Crystal; Symmetry; Functional; Cell volume per atom [Å^3/atom]; expt.
GaCu₂Zn₄; I4/mmm; DFT-r2SCAN; 14; -
TaSi₂C₃; P3m1; DFT-r2SCAN; 12; -
TiWCrC3; P3m1; r2SCAN+rVV10; 10; -
MgCrO₄ (magnesium chromate); Cmcm; PET-OMAD-S (machine-learned potential); 12; volume 11.78 Å³/atom (diffraction)